When AlInN₂ in C2/m is calculated with DFT (PBEsol), the ΔEf is -0.4 eV per atom.
When CdMgS₂ in R3m (+1% isotropic strain within the (0001) plane) is calculated with DFT (PBE), the harmonic mean of the directional hole effective masses is 0.475 m_e, the strain energy is 1.414 meV per atom and the mean in-plane normal stress in the tension-positive convention is 0.978 GPa.
When As₅Ga₆Sb in Cm is calculated with DFT (PBEsol), the cell parameter a is 21.00 Å, the b-axis lattice constant is 4.048 Å, the lattice parameter c is 6.664 Å, the crystal density is 5.361 g/cc, the nearest-neighbor distance averaged over all atoms is 2.462 Å and the lattice angle β of the conventional cell is 90.01 °.
When CuInO2 (R-3m) at ambient pressure is measured, the volume is 13.60 Å³/atom (diffraction). We ran DFT (PBE) on copper indium oxide (CuInO₂) in P4mm (at a pressure of 8 GPa) and found that its average volume per atom is 12 Å^3/atom.
We ran DFT (PBE) on CdCu₄MgSe₈Si₂ in Pm ((001) biaxial strain, ε∥ = +2%, ε⊥ = 0) (remark: doubtful) and found that its harmonic mean of the directional hole effective masses is 0.313 m_e.
We ran DFT (PBEsol) on Ge₂HfTi in Cmmm (under uniaxial strain of +3% in the [010] direction) and found that its D(E) averaged from about 0.2 eV below to about 0.2 eV above EF is 0.515 states/eV per atom.
When zirconium orthogermanate (ZrGeO₄) in P2/c is calculated with DFT (PBEsol) (remark: doubtful), the harmonic mean of the directional hole effective masses is 2.540 m_e.
When CNNbZr in P4/mmm (under uniaxial strain of -0.5% in the [001] direction) is calculated with DFT (PBEsol), the calculated band-gap energy is 0.0 eV.
We ran DFT (PBE) on Hg₄S₃Se in P3m1 and found that its Hill-averaged shear modulus GH is 14.71 GPa, its E_Hill is 40.01 GPa, its single-crystal elastic constant C11 is 68.42 GPa, its single-crystal elastic constant C12 is 40.78 GPa, its single-crystal elastic constant C13 is 32.35 GPa and its single-crystal elastic constant C33 is 79.59 GPa.
We ran DFT (PBE) on AlCoMoTi in F-43m (remark: without LO-TO splitting) and found that its highest optical phonon frequency at Γ is 319 cm-1.
We ran PET-OMat-S (machine-learned potential) on AlInO₃ in P6₃/mmc and found that its average volume per atom is 11 Å^3/atom.
We ran PET-OMAD-S (machine-learned potential) on C₅HfNb₂Ta₂ in Imm2 (remark: without LO-TO splitting) and found that its highest optical phonon frequency at Γ is 653 cm-1.
When Hf₃O₈Zr in Pmm2 is calculated with DFT (PBEsol) (remark: doubtful: the result may have an error that comes from the set-up or the analysis), the electron band mass is 0.95 m_e.
We ran EAM (force field) on Cu₃NiPt₂ in P-3m1 (remark: without LO-TO splitting) and found that its highest optical phonon frequency at Γ is 262 cm-1.
We ran PET-OMAD-S (machine-learned potential) on CHfNTa in R3m and found that its ΔEf is -1.3 eV per atom.
We ran PET-MAD-S 1.6 (machine-learned potential) on H₂O₅SZn in P-1 (-3.6% isotropic strain within the (100) plane) (remark: doubtful) and found that its strain energy is 17.94 meV per atom and its mean in-plane normal stress in the tension-positive convention is -5.298 GPa.
We ran GW (G₀W₀@PBE) on LiOH in P4/nmm and found that its calculated band-gap energy is 7.5 eV.
We ran DFT (PBEsol) on AlGaInSb₃ in Imm2 (under uniaxial strain of -1% in the [001] direction) and found that its cell parameter a is 4.449 Å, its b-axis lattice constant is 4.457 Å, its lattice parameter c is 18.51 Å, its crystal density is 5.219 g/cc, its nearest-neighbor distance averaged over all atoms is 2.687 Å and its minimum first-shell coordination distance d_min of Ga is 2.662 Å.
We ran DFT (PBE) on GeSiO4 in Cmmm (-1.5% biaxial strain in the (001) plane) and found that its average volume per atom is 9 Å^3/atom.
When K2SeBr6 in Fm-3m (+2.25% biaxial strain in the (001) plane, other dimensions held) is calculated with DFT (PBEsol), the calculated direct gap Eg,dir is 1.948 eV.
When CuAu-I ordered As₂GaIn in P-4m2 ((001) biaxial strain, ε∥ = +1.5%, ε⊥ = 0) is calculated with vdW-DF-C09, the lowest zone-center optical phonon frequency (negative if imaginary) is 59.48 cm-1.
When zinc-blende GeSn is calculated with r2SCAN meta-GGA, the average volume per atom is 29 Å^3/atom.
We ran HSE06@PBE on MgZn2Te3 in P3m1 (at 2 GPa) and found that its calculated band-gap energy is 2.2 eV.
We ran MACE-MPA-0 (machine-learned potential) on NiCr2Se4 in Fd-3m (+1.5% uniaxial strain along [001]) and found that its average volume per atom is 19 Å^3/atom.